Calculated properties

IrSbS (space group Pmn2$_1$, orthorhombic) / DFT (LDA) / lattice constant a: 3.837 Å / lattice constant b: 4.891 Å / lattice constant c: 6.008 Å
cotunnite-type thorium disulfide / DFT (r2SCAN) / lattice constant a: 7.289 Å / lattice constant b: 4.310 Å / lattice constant c: 8.646 Å [measured: a = 7.267, b = 4.273, c = 8.615 Å (diffraction, on the paper's own axes)]
In$_2$TeS (space group Pmn2$_1$, orthorhombic) / DFT (PBEsol) / lattice constant a: 4.177 Å / lattice constant b: 11.11 Å / lattice constant c: 4.634 Å / density: 6.016 g/cm³ / mean distance to the nearest neighbour: 2.667 Å / shortest distance between two atoms: 2.509 Å
LaYNb$_2$O$_8$ (space group C2, monoclinic), Mo at the Nb position (site 2 of 2), 1/4 substitution / DFT (LDA) / lattice constant a: 7.031 Å / lattice constant b: 11.01 Å / lattice constant c: 5.057 Å / mean distance from the doped site to its 4 nearest neighbours: 1.859 Å / change in volume per atom: -0.232 %
spinel germanium nitride, S at the N position, 1/16 substitution / DFT (PBEsol) / lattice constant a: 8.365 Å / mean distance from the doped site to its 4 nearest neighbours: 2.316 Å / change in volume per atom: 4.960 %
MgZn2S3 (space group Cm) / DFT (PBE) / lattice constant a: 6.767 Å / lattice constant b: 3.907 Å / lattice constant c: 19.31 Å
TiSn$_2$Se$_6$ (space group R$\bar{3}$, rhombohedral) / PBE+D3(BJ) / lattice constant a: 6.587 Å / lattice constant c: 17.24 Å
Au2CuSn (space group P4mm) / DFT (PBEsol) / lattice constant a: 3.515 Å / lattice constant c: 5.593 Å / density: 13.85 g/cm³ / mean distance to the nearest neighbour: 2.682 Å / mean distance from Cu to its 10 nearest neighbours: 2.824 Å
Sc$_2$InN$_3$ (space group P$\bar{3}$m1, trigonal) / DFT (PBE) / lattice constant a: 3.255 Å / lattice constant c: 7.870 Å
β-magnesium chloride (space group P$\bar{3}$m1, trigonal) / PBE+D3(BJ) / lattice constant a: 3.623 Å / lattice constant c: 5.857 Å / density: 2.374 g/cm³ / mean distance to the nearest neighbour: 2.504 Å / mean distance from Mg to its 6 nearest neighbours: 2.504 Å [measured: a = 3.641, c = 5.927 Å (diffraction); MgCl2 (hexagonal, R-3m): density 2320 kg/m³ (298 K)]
zinc-blende SiGe (space group F$\bar{4}$3m, cubic), P at the Ge position, 1/16 substitution / DFT (PBEsol) / lattice constant a: 5.517 Å / mean distance from the doped site to its 4 nearest neighbours: 2.338 Å / change in volume per atom: -1.157 %
Fe$_3$Pt$_4$Ni$_5$ (space group P2/m, monoclinic) / DFT (PBEsol) / lattice constant a: 5.302 Å / lattice constant b: 3.568 Å / lattice constant c: 8.291 Å
YScSiO$_5$ (space group C2, monoclinic) / DFT (r2SCAN) / lattice constant a: 14.01 Å / lattice constant b: 6.571 Å / lattice constant c: 10.25 Å
GaAl$_5$P$_3$As$_3$ (space group P3m1, trigonal), S at the P position (site 1 of 3), 1/9 substitution / DFT (r2SCAN) / lattice constant a: 3.944 Å / lattice constant c: 19.21 Å / mean distance from the doped site to its 4 nearest neighbours: 2.449 Å / change in volume per atom: -0.238 %
NaSrIn3P4 (space group P-43m) / DFT (PBE) / lattice constant a: 6.345 Å
AlBNP (space group P3m1, trigonal), (0001) biaxial strain ε$_∥$ = -1%, ordered-cell indexing / DFT (PBE) / lattice constant a: 3.141 Å / lattice constant c: 5.347 Å